Calculated properties

1. CoPtCu2 (P4mm), (110) surface, 3.8 Å film: PBEsol net magnetic moment 0.56 μB per atom
2. Cu2 Ir1 Ni3 (#164): r2SCAN (remark: doubtful) net magnetic moment 0.47 μB per atom
3. Co1 Ga1 Ru1 V1 (#99): TM net magnetic moment 0.28 μB per atom [observed: Co1 Ga1 Ru1 V1 (alloy, Pm-3m): saturation moment per atom = 0.21 μB (5 K, VSM magnetisation isotherm up to 40 kOe)]
4. VFe4Pt5 (P4/mmm): r2SCAN (remark: doubtful) net magnetic moment 1.38 μB per atom
5. Co3 Ni2 Pt4, (100)-oriented slab, thickness: approx. 8 Å, indexing: ordered cell: PBEsol net magnetic moment 0.98 μB per atom
6. Co1 Ni1 Pd2 (#160): r2SCAN net magnetic moment 0.87 μB per atom
7. Pt2Pd2Ni5 (C2/m): AM05 net magnetic moment 0.56 μB per atom
8. Co1 Mn2 Zn1 (#99), (110) surface, d_slab = 4.0 Å: PBEsol net magnetic moment 1.87 μB per atom
9. I1 O1 Pu1 (#129), nanosheet, 1-layer: rev-vdW-DF2+SOC net magnetic moment 1.55 μB per atom
10. Sr2GdO4 (Pbam), (010) surface, 5.0 Å film: PBEsol net magnetic moment 0.86 μB per atom
11. BaCrS3 (P63/mmc), (10-10) surface, 22.8 Å film: HSE06 net magnetic moment 0.40 μB per atom
12. Bi1 Ir2 O6 (#162), (11-20) surface, d_slab = 10.6 Å: PBEsol (remark: not the ground state) net magnetic moment 0.06 μB per atom